Calculated properties

trigonal AuIn2Sb2 (gold indium antimonide) (space group #164), pressure: 0.5 GPa by GGA-PBE -> atomic volume 25 Å^3/atom
rock salt cerium monoxide, under biaxial strain of -1% in the (111) plane by GGA-PBEsol -> lattice parameter a 4.898 angstrom, mass density 8.826 g/cm^3, average nearest-neighbor distance 2.449 angstrom, shortest O–X distance (X in the first shell) 2.449 angstrom, maximum first-shell O–neighbour separation r_max 2.449 angstrom, out-of-plane strain normal to (111) 1.033 %; vs measured: unstrained CeO (Fm-3m): a = 5.089 Å (powder), density 7.9 g/cm³
Sn3Ge3N8 (space group C2) by HSE06@PBE -> calculated Eg^dir 1.879 eV
cubic nickel (space group #225) by r²SCAN -> DOS near EF (about ±0.2 eV) 1.410 states/eV per atom, average band velocity magnitude at EF 3.240 10⁵ m/s, spin polarization near EF -80.23 %, largest on-site spin moment 0.803 μ_B; vs measured: ordered moment 0.6 μB (for Ni, reduced to saturation at 0 K)
cubic ordered Hf0.5Ti0.5 (space group #221) by GGA-PBE -> DOS near EF (about ±0.2 eV) 2.274 states/eV per atom, average band velocity magnitude at EF 2.891 10⁵ m/s, total-energy difference E − E_C2 119.2 meV/atom
rock salt zirconium nitride (space group #225) by PW91 -> formation energy from the elements -1.8 eV per atom; vs measured: formation enthalpy -365.3 kJ/mol (298 K, NIST-JANAF thermochemical tables)
orthorhombic ordered Ta0.5Nb0.5Sb (space group #44) by RPBE -> atomic volume 22 Å^3/atom
AlB2-type titanium diboride (space group #191) by RPBE -> atomic volume 9 Å^3/atom; vs measured: volume 8.59 Å³/atom (diffraction)
tetragonal hafnium silicate (space group #113) by PET-MAD-S 1.6 (machine-learned potential) -> atomic volume 10 Å^3/atom; vs measured: HfSiO4 (I41/amd): volume 10.73 Å³/atom (diffraction)
orthorhombic intermetallic CoFe (space group #74) by GGA-PBEsol -> DOS near EF (about ±0.2 eV) 0.692 states/eV per atom, average band velocity magnitude at EF 3.750 10⁵ m/s, spin polarization near EF -56.99 %, largest on-site spin moment 2.628 μ_B; vs measured: Fe0.5Co0.5 (B2, Pm-3m): ordered moment 3 μB (for Fe, ordered alloy, approximate value, polarised neutron diffraction)
rhombohedral InGaMgO4 (indium gallium magnesium oxide) (space group #160), under biaxial strain of +3% in the (0001) plane by GGA-PBEsol -> lowest optical phonon frequency at Γ (imaginary shown as negative) 101.2 cm⁻¹, mean high-frequency relative permittivity 4.138, long-wavelength refractive index n∞ averaged over polarisation directions 2.034
trigonal ScInGaN3 (scandium indium gallium nitride) (space group #156) by GGA-PBEsol -> lowest optical phonon frequency at Γ (imaginary shown as negative) 110.2 cm⁻¹, mean high-frequency relative permittivity 9.469, long-wavelength refractive index n∞ averaged over polarisation directions 3.077